Task: estimate the HSEsol result for LiSrAlF6 [P-31c].
Answer: volume 12.5 Å3/atom

Q: What does PBE+U give for NaV₂O₅ [Pmmn] (remark: in its own antiferromagnetic order)?
A: The magnetic moment is 0.00 μB/atom.

Q: What does HSEsol give for YCo₃B₂ [P6/mmm]?
A: The E_f is -0.34 eV/atom.

Q: What does r2SCAN+D4 give for Ta₄AlC₃ [P6₃/mmc]?
A: The volume is 12.7 Å3/atom.
Experiment gives it a volume of 12.64 Å³/atom (293 K, diffraction).

Task: estimate the rVV10 result for diopside (CaMgSi₂O₆) [C2/c].
Answer: G_iso 68.3 GPa, polycrystalline Young's modulus E 170 GPa, orientation-averaged Poisson's ratio 0.245, stiffness matrix element C11 207 GPa, stiffness matrix element C12 73.9 GPa and stiffness matrix element C13 58.3 GPa
Measurements on CaMgSi2O6 (C2/c) find a shear modulus of 63.7 GPa (diopside, 298 K, average over crystal directions), a Young's modulus of 160.3 GPa (diopside, isotropic mean value for mineral) and a Poisson's ratio of 0.26 (diopside, polycrystal, quasi-isotropic average).

Task: estimate the SCAN result for orthorhombic Ba₂SiO₄ [Pnma].
Answer: E_f -3.29 eV/atom
As measured, Ba2SiO4 (Pnma) has a formation enthalpy of -2287.8 kJ/mol (298 K).

Task: estimate the optB88-vdW result for hcp Tm (remark: 4f moments left out).
Answer: local spin moment on Tm 0.00 Bohr magnetons
Experimentally, it has an ordered moment of 7 μB (hexagonal, for Tm, neutron diffraction).

Task: estimate the r2SCAN, Reuss's bound at 300 K result for body-centered cubic Mo.
Answer: K0 267 GPa
Experiment gives it a bulk modulus of 261 GPa (293 K).

Task: estimate the r2SCANh result for zinc-blende ZnSe (structure relaxed at the r²SCAN level).
Answer: calculated electronic band gap 2.47 eV
In experiments on ZnSe (F-43m), the band gap is 2.7 eV (p-type).

Task: estimate the G0W0@HSE06 result for SrB6 [Pm-3m] (on the HSE06 structure).
Answer: calculated electronic band gap 0.86 eV
Experimentally, it has a band gap of 1.15 eV (cubic hexaboride, single crystal, ARPES).

Task: estimate the HSE06+D3 result for hexagonal LaBr3 [P63/m].
Answer: volume 29.8 Å3/atom
In experiments on LaBr3 (P63/m), the volume is 30.98 Å³/atom (diffraction).

Q: What does r2SCAN give for 2-MnP₄?
A: The calculated electronic band gap is 0.64 eV.
As measured, MnP4 (monoclinic 8-layer (8L), C2/c) has a band gap of 0.28 eV (single crystal, thermal gap, twice the resistivity activation energy, resistivity vs temperature).

Task: estimate the HSE06 result for karrooite (MgTi₂O₅) [Cmcm].
Answer: volume 11.3 Å3/atom
In experiments on it, the volume is 11.37 Å³/atom (diffraction).

Q: What does CAM-B3LYP give for TlBiTe₂ [R-3m] (geometry from r2SCAN plus rVV10 nonlocal correlation)?
A: The calculated electronic band gap is 2.66 eV.

Q: What does r2SCANh give for CoFe₂O₄ [Imma]?
A: The volume is 10.4 Å3/atom.

Q: What does r2SCANh give for tetragonal BiOI?
A: The calculated electronic band gap is 2.42 eV.
In the lab, BiOI (P4/nmm) shows a band gap of 1.74 eV (matlockite, indirect).